Within DFT-PBE, CoNi4Cu5 (P-6m2) is found to have a total magnetic moment per atom of 0.18 Bohr magnetons per atom.
Within PET-OMat-S (machine-learned potential), trigonal BaMg₂Bi₂ (P3̄m1) is found to have a lowest ω_opt(Γ) (< 0 if imaginary) of 47.33 cm-1.
hexagonal Pd₄PtGe (P6̄m2) (on the lattice of Co4PtGe) was studied in DFT-r2SCAN, where its DOS near EF (about ±0.2 eV) equals 0.511 states/eV per atom.
Within WC, tetragonal ordered Zr₀.₅Ti₀.₅N (P4/mmm) is found to have a lowest ω_opt(Γ) (< 0 if imaginary) of 226.6 cm-1.
Within rev-vdW-DF2, hexagonal TaMoSe₄ (P6̄m2) is found to have a lowest ω_opt(Γ) (< 0 if imaginary) of 16.57 cm-1.
Within DFT-PBE, Ga3AlP4 (R3m) (+2.4% biaxial strain in the (0001) plane, other dimensions held) is found to have an average nearest-neighbor distance of 2.401 angstrom, a shortest bond length from Ga to its first coordination sphere of 2.400 angstrom and a maximum first-shell Ga–neighbour separation r_max of 2.431 angstrom.
Within DFT-PBE, monoclinic TaNb₃V₂C₃ (Cm) (+6.75% shear strain between [001] and [010]) is found to have a DOS near EF (about ±0.2 eV) of 0.424 states/eV per atom.
Within DFT-PBE, hexagonal GaTaGe₂ (P6₃mc) is found to have a volume of 19.7 Å3/atom.
Ta3SnS6 (P63/mcm) was studied in DFT-PBEsol, where its volume equals 20.6 Å3/atom.
rhombohedral ordered In₀.₅Ga₁.₅O₃ (R3) (+1.2% biaxial strain in the (0001) plane) was studied in PET-OMat-S (machine-learned potential), where its ΔE vs. the undeformed cell equals 3.644 meV per atom and its half-trace of the in-plane stress tensor (compression negative) equals 4.415 GPa.
tetragonal ordered MgSe₀.₈Te₀.₂ (I4̄m2) was studied in DFT-PBEsol, where its volume equals 27.5 Å3/atom.
Within DFT-PBEsol, trigonal Li₂SnN₂ (P3̄m1) (+1.5% uniaxial strain along [0001], other dimensions held) is found to have a ΔE vs. the undeformed cell of 1.109 meV per atom.
Within DFT-r2SCAN, hexagonal NaHgP (P6₃mc) is found to have a VRH shear modulus G of 14.13 GPa, a Young's modulus E in the Hill approximation of 37.09 GPa, a c11 of 96.91 GPa, a c12 of 43.54 GPa, a c13 of 6.21 GPa and a c33 of 38.35 GPa.
Within DFT-PBEsol, hexagonal vanadium(III) nitride (P6̄2m) is found to have a DOS near EF (about ±0.2 eV) of 0.277 states/eV per atom.
Within LDA+U, trigonal EuZn₂Sb₂ (P3̄m1) (at 6 GPa) is found to have a total magnetic moment per atom of 1.40 Bohr magnetons per atom. In the lab, EuZn2Sb2 (trigonal, P-3m1) at ambient pressure shows a saturation moment per atom of 1.318 μB (single crystal, in a saturating field, 1.72 K, SQUID magnetisation).
PtS2 (P-3m1) (+1% biaxial strain in the (0001) plane) was studied in r²SCAN+rVV10 (remark: doubtful: it relaxed to a cell whose proportions differ from the given one's by over 8%; without LO-TO splitting), where its ω_max(Γ) equals 339 cm-1. Experiment gives PtS2 (P-3m1) a highest zone-centre phonon of 343 cm⁻¹ (film, Raman).
rhombohedral ordered MgSn₀.₅Si₀.₅O₃ (R3) was studied in DFT-PBE, where its lowest ω_opt(Γ) (< 0 if imaginary) equals 188.7 cm-1, its ε∞ (isotropic average) equals 3.581, its direction-averaged n(0) equals 1.892 and its birefringence (ne − no) equals -0.111.
Within MACE-MPA-0+D3(BJ) (machine-learned potential), InGaP2 (P3m1) (-4.5% biaxial strain in the (0001) plane) is found to have a volume of 21.7 Å3/atom.
Within DFT-r2SCAN, cubic scandium monoantimonide (Fm3̄m) (at 16 GPa) is found to have a DOS near EF (about ±0.2 eV) of 0.150 states/eV per atom.
Within EAM (force field), TaWMo2 (P2/m) (+2% biaxial strain in the (001) plane) is found to have a volume of 16.6 Å3/atom.
rock salt yttrium monoantimonide (Fm3̄m) was studied in optB86b-vdW, where its volume equals 29.2 Å3/atom. When it is measured, the volume is 29.28 Å³/atom (diffraction).
Within HSE06@PBE, monoclinic ordered MoSe₀.₂₅S₁.₇₅ (Cm) (+2.25% biaxial strain in the (001) plane) is found to have a calculated direct band gap of 1.913 eV.
Within MACE-MPA-0 (machine-learned potential), orthorhombic ordered Hf₀.₂₅Zr₀.₂₅Ti₀.₅N (Pmmm) (+1.6% biaxial strain in the (010) plane) (remark: without LO-TO splitting) is found to have an ω_max(Γ) of 533 cm-1.
Within DFT-PBEsol, orthorhombic manganese silicon nitride (Pna2₁) (+1% biaxial strain in the (010) plane) is found to have a total magnetic moment per atom of 0.00 Bohr magnetons per atom.
Within HSEsol, monoclinic GaTaS₂Se₂ (Pm) is found to have a calculated direct band gap of 0.509 eV.
Within PET-OMAD-S (machine-learned potential), monoclinic Li₄NiPdAs₄ (C2/m) (-1% biaxial strain in the (001) plane) is found to have a volume of 16.9 Å3/atom.
erniggliite (Tl₂As₂SnS₆) was studied in GW (G₀W₀@PBE), where its calculated direct band gap equals 1.888 eV. When it is measured, the band gap is 1.68 eV (powder, diffuse reflectance).
Within DFT-HSE06, cubic titanium orthosilicate (F4̄3m) (on the lattice of GeSiO4) is found to have a calculated direct band gap of 6.733 eV.
monoclinic ordered Ge₀.₅Si₀.₅O₂ (P2₁) (+1% uniaxial strain along [100]) was studied in DFT-PBE (remark: doubtful), where its hole effective mass (harmonic mean over directions) equals 2.916 m_0.
rhombohedral AgNiAsCl (R3m) was studied in DFT (LDA), where its average Fermi velocity equals 3.132 10⁵ m/s.
cubic TaAl₁₂ (Im3̄) was studied in MACE-MPA-0 (machine-learned potential), where its lowest ω_opt(Γ) (< 0 if imaginary) equals 126.1 cm-1.
orthorhombic ZrW₃Si₂Ge₂ (Pmm2) (on the lattice of ZrTi3Si2Ge2) was studied in DFT-PBEsol, where its DOS near EF (about ±0.2 eV) equals 0.709 states/eV per atom.